[DFT (PBE)] Al3Ag2Co2 (Cm), -2% uniaxial strain along [001]: cell volume per atom = 14.6 Å³ per atom
[PET-OMat-S (machine-learned potential)] bixbyite-type Al2O3: cell volume per atom = 9.0 Å³ per atom; vs measured: Al2O3 (R-3c): volume = 8.50 Å³/atom (diffraction)
[PET-OMat-S (machine-learned potential)] C15 TaV2 (Fd-3m), +1.6% uniaxial strain along [111]: cell volume per atom = 15.2 Å³ per atom; vs measured: unstrained TaV2 (Fd-3m): volume = 15.29 Å³/atom (diffraction)
[DFT (PBE)] Cd7ZnS4Te4 (R3m): cell volume per atom = 29.6 Å³ per atom